Calculated properties

compound; symmetry; case; method; remark; result; lab value
CdCl2-type CoCl2; R-3m; sheet, 4 layers; rVV10; -; ionization energy 6.6 eV; -
Na2Se; -; thin (110)-oriented layer, thickness t ≈ 10 Å; GGA-PBEsol; -; electron affinity 2.6 eV; -
Al3GaP4; P-43m; -; GGA-PBE; -; "highest zone-centre vibration of the computed cell 425.2 cm⁻¹; energy of mixing from AlP and GaP in the F-43m structure 2.175 meV/atom"; -
(11-20) trigonal C2Cs2Pt surface; P-3m1; 8.6 Å thick layer; r²SCAN; -; surface energy 0.3 J/m2; -
(110) zincblende GaP surface; F-43m; 9.7 Å thick layer; HSE06@PBE; -; calculated band gap 1.7 eV; bulk GaP (zincblende, F-43m): band gap = 2.25 eV (indirect)
cubic Pb3Sr; Pm-3m; -; GGA-PBE; -; volume 32 Å³/atom; Pb3Sr (P4/mmm): volume = 30.84 Å³/atom (diffraction)
orthorhombic Ge2Si3Sn; Imm2; -; GGA-PBE; doubtful: the gap is so narrow that the bands may be inverted; mean electron mass 0.27 m_e; -
(010) gamma-AlH3 surface; -; 3.7 Å thick layer; GGA-PBE; -; ionization energy 6.2 eV; -
δ-TiH2; Fm-3m; (110) surface, 10.8 Å film; r²SCAN; -; density of states within about 0.2 eV of the Fermi level 0.508 states/eV per atom; -
tetragonal TaTe4; P4/mcc; -; GGA-PBEsol; -; volume 29 Å³/atom; TaTe4 (P4cc): volume = 28.89 Å³/atom (diffraction)
trigonal Te; -; -; r2SCAN+rVV10; doubtful: the gap is so narrow that the bands may be crossed or inverted; calculated band gap 0.1 eV; band gap = 0.33 eV (298 K)
(10-10) hexagonal C8Rb surface; P6/mmm; 12.8 Å thick layer; LDA; -; density of states within about 0.2 eV of the Fermi level 0.533 states/eV per atom; -
(001) perovskite CrO3Y surface; -; 5.2 Å thick layer; GGA-PBEsol; not the ground state; "mean distance to the nearest neighbour 1.964 Å; distance between the film's outermost nuclei 4.262 Å; shortest distance between two atoms 1.887 Å"; -
monoclinic Al2Ga3InN6; Cm; neutral N monovacancy (next to 1 Al, 1 Ga and 2 In), 36-atom host supercell, chemical potentials taken from the elemental phases; PET-OMat-S+D3(BJ) (machine-learned potential); -; defect formation energy 1.8 eV; -
(100) tetragonal BCLa surface; I4mm; 9.9 Å thick layer; GGA-PBEsol; -; ionization energy 2.2 eV; -
orthorhombic Hf3O8Zr; Pmm2; Si-for-Hf substitution (site 2 of 2), 1-in-6 replacement; GGA-PBEsol; -; "lattice constant a 3.500 Å; lattice constant b 7.158 Å; lattice constant c 5.189 Å; mean distance from the doped site to its 4 nearest neighbours 1.688 Å; change in volume per atom -0.997 %"; -
ScVGe2Si2; Amm2; -; GGA-PBEsol; -; volume 15 Å³/atom; -
cubic RuSbTa; F-43m; neutral Ru-on-Sb antisite defect, 24-atom supercell; r²SCAN; -; "net spin moment of the cell 1 μB; largest spin moment on one atom 0.564 μB"; -
GaVC2; Cm; neutral C vacancy (site 5 of 10), 40-atom cell; GGA-PBEsol; doubtful; "net spin moment of the cell 0.271 μB; largest spin moment on one atom 0.030 μB"; -
monoclinic S4TaW; Cm; neutral S monovacancy (site 1 of 4), 36-atom supercell; optB88-vdW; -; density of states within about 0.4 eV of the Fermi level 0.432 states/eV per atom; -
WGeSi; I4mm; (100) surface, 6.6 Å film; GGA-PBE; -; surface energy 2.3 J/m2; -
Ca2AuAgSb4; P-4m2; -; PW91; -; density of states within about 0.4 eV of the Fermi level 0.486 states/eV per atom; -
BeGeAs2; P3m1; neutral As-on-Ge antisite, 36-atom cell, from the pure elements; PET-OMat-S (machine-learned potential); -; defect formation energy 0.8 eV; -
monoclinic As3GaIn3P; Pm; neutral Ga-on-As antisite defect (site 3 of 3), 32-atom host supercell, chemical potentials taken from the elemental phases; LDA; doubtful: it includes the strain energy of another functional's geometry; defect formation energy 1.8 eV; -